| compound | symmetry | experimental value | method | result |
|---|---|---|---|---|
| Ca2NiPt3Ga4 | P-4m2 | - | r²SCAN | saturation magnetic polarisation J$_{s}$ 0.022 T; spin polarization at the Fermi level 9 % |
| tetragonal TiNbMnCo | #99 | - | r²SCAN | average volume of titanium atoms by Bader partitioning 9.9 Å3; average volume of niobium atoms by Bader partitioning 14.3 Å3; average volume of manganese atoms by Bader partitioning 15.1 Å3; average volume of cobalt atoms by Bader partitioning 15.7 Å3 |
| Rb3Na2PbF9 | P-3m1 | - | r²SCAN | electron effective mass in the ab plane 1.4 m_0; electron effective mass m$_{e}$* along the c direction 2.3 m_0 |
| triclinic C$_{8}$H$_{8}$DyNO$_{9}$ | #2 | - | r2SCAN+rVV10 shifted to the HSE06 gap | refractive index extrapolated to infinite wavelength 1.71; high-frequency dielectric constant 2.93; optical constant n at 589 nm 1.75; birefringence in the long-wavelength limit 0.297; birefringence at a wavelength of 589 nm 0.346; ν$_{d}$ 22 |
| rhombohedral C$_{15}$H$_{21}$Br$_{3}$ | #146 | - | r2SCAN+rVV10 shifted to the HSE06 gap | refractive index extrapolated to infinite wavelength 1.76; high-frequency dielectric constant 3.11; optical constant n at 589 nm 1.81; birefringence in the long-wavelength limit 0.092; birefringence at a wavelength of 589 nm 0.119; ν$_{d}$ 21 |
| triclinic CrTa$_{2}$O$_{5}$N | #1 | - | HSE | calculated minimum vertical gap between the valence and conduction bands 3.16 eV; bandgap calculated with spin–orbit coupling (SOC) 3.14 eV |
| Sr2IrZn2 | C2/m | - | r²SCAN | mean net atomic charge of Sr from Bader analysis 1.29 e; mean net atomic charge of Ir from Bader analysis -1.68 e; mean net atomic charge of Zn from Bader analysis -0.45 e |
| orthorhombic TiPd$_{2}$Pt | #63 | - | r²SCAN | L* value 83; a* 1; color parameter b* 0.00; chroma in the CIE L*a*b* colour space 1 |
| hexagonal MgCuSb | #194 | MgCuSb (F-43m): volume = 19.55 Å³/atom (diffraction) | r²SCAN | V/N 20.4 Å³/atom |
| orthorhombic Sc$_{2}$Pt$_{3}$In$_{5}$ | #36 | - | r²SCAN | V/N 20.5 Å³/atom |
| hexagonal ZrMn$_{3}$B$_{2}$ | #191 | - | r²SCAN | bare Drude plasma energy 3.95 eV; minimum unscreened plasma energy over polarizations 2.99 eV; first (lowest) plasmon energy 20.36 eV; opaque-surface solar absorptance α$_{sol}$ 44 %; T$_{vis}$ of a 10 nm film 23 %; width of the hyperbolic region 0.00 eV |
| tetragonal BaSc$_{4}$Zn$_{5}$ | #123 | - | r²SCAN | N_5d(E$_{F}$) of Ba in states/(eV·Ba atom) 0.61; N_3d(E$_{F}$) of Sc in states/(eV·Sc atom) 1.16; N_3d(E$_{F}$) of Zn in states/(eV·Zn atom) 0.016 |